Within DFT (PBEsol), ZrAgAu₄ (space group F4̄3m, cubic) is found to have a bulk modulus of 159 GPa. Within HSE12s, Cs2AgF5 (space group P4/mmm) is found to have a bulk modulus of 17 GPa. Within r2SCAN+D3(BJ), Mo2ReS5Te (space group Cm) is found to have a volume of 19.2 Å³/atom. Within rVV10, AlSCl (space group P3m1, trigonal) (uniaxial strain ε = +0.5% along [11̄00]) is found to have an energy relative to the unstrained cell of 0.145 meV/atom and a uniaxial stress, positive in tension of 0.393 GPa. Ba2NbO4 (space group I4/mmm) was studied in MACE-MPA-0 (machine-learned potential), where its formation energy equals -2.84 eV/atom. Within PET-MAD-S 1.6 (machine-learned potential), Ca4N2HCl (space group R-3m) is found to have a bulk modulus of 47 GPa. NaIrTe₂ (space group P6₃/mmc, hexagonal) was studied in DFT (PBEsol) (remark: doubtful), where its static dielectric constant equals 23.3. Measurements on unstrained SrSiO3 (C2/c) find a volume of 14.87 Å³/atom (293 K, diffraction). Within r2SCAN+rVV10, cubic perovskite SrSiO₃ (uniaxial strain ε = -1.5% along [110]) is found to have a volume of 9.7 Å³/atom. Within r2SCAN+SOC, Na₂ThP₂ (space group P3̄m1, trigonal) (uniaxial [0001] strain of +4.5%, laterally clamped) is found to have a calculated smallest direct gap of 1.877 eV. Within MS-B86bl, BaSrAlGe (space group Amm2, orthorhombic) is found to have a calculated band gap of 0.00 eV. Within DFT (PBEsol), KAg₂PO₄ (space group I4̄2m, tetragonal) (remark: without LO-TO splitting) is found to have a highest zone-center phonon frequency of 948 cm-1. SrRhIrGe₂ (space group I4̄m2, tetragonal) was studied in DFT (PBEsol), where its formation energy equals -0.74 eV/atom. Within r2SCAN+D3(BJ)-ATM, CdCN₂ (space group R3̄m, rhombohedral) is found to have a mean electronic relative permittivity of 4.150, a long-wavelength refractive index (mean over directions) of 2.037 and a birefringence (extraordinary less ordinary index) of 0.651. CaMoAsO₆ (space group P312, trigonal) was studied in PET-OMat-S (machine-learned potential), where its bulk modulus equals 103 GPa. In₂CCl₂ (space group P3̄m1, trigonal) was studied in PET-MAD-S 1.6 (machine-learned potential), where its formation energy equals -0.29 eV/atom. Hf2VS3Te3 (space group P3m1) was studied in PBEsol+DMFT, where its largest lasting moment of a d shell in the paramagnet equals 1.685 μB, its largest instantaneous moment of a d shell equals 2.332 μB and its mass enhancement of the quasiparticles equals 2.833.